Simulation summary

| Formula | Space group | Case | observed | Theory | Remark | Result |
|---|---|---|---|---|---|---|
| trigonal Ge2BiGaTe5 | #156 | - | - | LDA | - | volume 27.5 Å³/atom |
| rhombohedral Ir3VO6 | #146 | - | - | PBEsol | - | largest spin moment on one atom 1.472 μB |
| cubic Gd6Tl23B | #225 | - | - | PBE+U | - | net magnetic moment 1.52 μB/atom |
| monoclinic Nb6AsP5 | #8 | - | - | PET-MAD-S 1.6 (machine-learned potential) | - | shear modulus (Hill average) 97.25 GPa; Young's modulus (Hill average) 244.4 GPa |
| tetragonal ordered Sn0.5Si0.5C | #115 | +0.5% biaxial strain parallel to (100) | - | LDA | - | calculated smallest direct gap 2.034 eV |
| NiAs-type PtSb | P63/mmc | +2% biaxial strain in the (0001) plane | - | SCAN | - | density of states within about 0.2 eV of the Fermi level 0.395 states/eV per atom; mean Fermi velocity 8.500 10⁵ m/s; energy relative to the unstrained cell 12.28 meV/atom; mean in-plane stress, positive in tension 4.857 GPa |
| rhombohedral InAl2BP4 | #160 | - | - | LDA | without LO-TO splitting | highest zone-center phonon frequency 729 cm-1 |
| monoclinic ordered Sn0.4Ge0.6Se | #12 | - | - | PBE+rVV10L | doubtful: it includes the strain energy of another functional's geometry | formation energy -0.32 eV/atom |
| rhombohedral BiNbC2 | #160 | - | - | PBE+D3(BJ) | - | volume 18.3 Å³/atom |
| hexagonal Zn2In2O5 | #194 | - | - | SevenNet-l3i5 (machine-learned potential) | - | volume 13.5 Å³/atom |
| AuBi2 | Fm-3m | - | - | r2SCAN | - | volume 28.9 Å³/atom |
| hexagonal ordered MoS1.5Te0.5 | #187 | -1% biaxial strain parallel to (0001) | - | PBE+D3(BJ) | - | energy relative to the unstrained cell 2.722 meV/atom; mean in-plane stress, positive in tension -2.139 GPa |
| rhombohedral yttrium monoaluminate | #167 | -3.6% uniaxial strain parallel to [0001] | unstrained YAlO3 (P63/mmc): volume = 12.34 Å³/atom (diffraction) | PBEsol | - | volume 9.8 Å³/atom |
| cubic ordered W0.5Mo0.5O3 | #225 | -2.4% biaxial strain parallel to (001) | - | PET-OMAD-S (machine-learned potential) | - | energy relative to the unstrained cell 33.17 meV/atom; mean in-plane stress, positive in tension -17.20 GPa |
| rhombohedral MgB2ZrO6 | #148 | keeping the MgB2TiO6 lattice | - | PBEsol | - | calculated band gap 4.44 eV |
| orthorhombic Cd2HgH6 | #71 | - | - | PBEsol | - | volume 11.2 Å³/atom |
| hexagonal CoAg | #187 | - | - | MACE-MPA-0 (machine-learned potential) | - | elastic constant C44 34.65 GPa |
| trigonal In2SSe2 | #164 | +1% biaxial strain parallel to (0001) | - | r²SCAN+D3(BJ) | - | lattice constant a 3.944 Å; lattice constant c 9.335 Å; density 5.542 g/cm³; mean distance to the nearest neighbour 2.682 Å; shortest distance from In to its first shell of neighbours 2.635 Å; longest distance from In to its first shell of neighbours 2.873 Å |
| tetragonal Mg2ZnO3 | #139 | -0.8% uniaxial strain parallel to [100] | - | SevenNet-0 (machine-learned potential) | without LO-TO splitting | highest zone-center phonon frequency 548 cm-1 |
| orthorhombic PbSrZr2O6 | #65 | keeping the BaSrZr2O6 lattice | - | r2SCAN | - | mean distance to the nearest neighbour 2.223 Å; mean distance from the Pb site to its 12 nearest neighbours 2.965 Å |
| trigonal MoReSe3Te | #156 | external pressure of 6 GPa | - | LDA | - | density of states within about 0.2 eV of the Fermi level 0.590 states/eV per atom; largest spin moment on one atom 0.001 μB; spin polarisation near the Fermi level 4.05 % |
| orthorhombic ordered Mg0.75Zn0.25O | #44 | -1% uniaxial strain parallel to [100] | - | HSE06@PBE | - | calculated band gap 4.13 eV |
| trigonal HfSnS4 | #164 | - | - | PBE | doubtful: it includes the strain energy of another functional's geometry | formation energy -0.98 eV/atom |
| orthorhombic Hf2ZrTi2N5 | #44 | - | - | r2SCAN | - | density of states within about 0.2 eV of the Fermi level 0.381 states/eV per atom |